crystal & symmetry & case & theory & remark & theoretical band gap [eV] & lab value \\
\hline
trigonal ordered CdS$_{0.5}$Se$_{0.5}$ & P3m1 & (11-20) facet, slab thickness = 8.4 Å & optB86b-vdW & - & 1.64 & - \\
MoIr & P-6m2 & (11-20) surface, 8.3 Å film & SCAN & - & 0.00 & bulk MoIr (Pmma): band gap 0 eV (a metal, no gap) \\
trigonal CoCl$_{2}$ & P-3m1 & - & HSEsol & doubtful: the k-points may have missed a band edge, or a crossing of bands & 3.80 & CoCl2 (R-3m): optical gap 3.35 eV (single crystal, charge-transfer absorption edge) \\
SrH2 & Fm-3m & - & r2SCAN & - & 1.25 & - \\
RbW2O6 & Fd-3m & - & PBEsol & - & 0.00 & - \\
LaPd3Pt2 & P6/mmm & - & PBEsol & - & 0.00 & - \\
monoclinic ordered Cd$_{0.25}$Mg$_{0.5}$Zn$_{0.25}$Te & Pm & - & HSE06 & - & 2.40 & - \\
β-Si$_{3}$N$_{4}$ & - & (0001) facet, slab thickness = 5.9 Å & HSE06@PBE & - & 3.63 & bulk Si3N4 (amorphous): band gap 5.0 eV (approximate value) \\
tetragonal ordered Mg$_{0.75}$Zn$_{0.25}$O & I4/mmm & - & revPBE & - & 2.44 & - \\
monoclinic ordered Bi$_{2}$Se$_{1.5}$S$_{1.5}$ & P2/m & - & PBE0 & - & 1.47 & - \\
orthorhombic TiNiS$_{2}$ & Imm2 & (0 1 0) facet, slab thickness = 16.9 Å & PBEsol & - & 0.00 & - \\
Ni4As3Bi & Pmm2 & - & revTPSS & - & 0.00 & - \\
PbZnS2 & R3m & - & HSE06@PBE & - & 1.55 & - \\
orthorhombic PtNiGeSi & Pmc2$_{1}$ & (0 1 0) facet, slab thickness = 17.7 Å & PBEsol & - & 0.00 & - \\
InP & - & (1 1 0) facet, slab thickness = 16.9 Å & PBE0@PBE & - & 2.13 & bulk InP (cubic (-43m), F-43m): band gap 1.35 eV \\
orthorhombic HfW & Cmmm & (1 0 0) facet, slab thickness = 6.7 Å & r2SCAN & - & 0.00 & - \\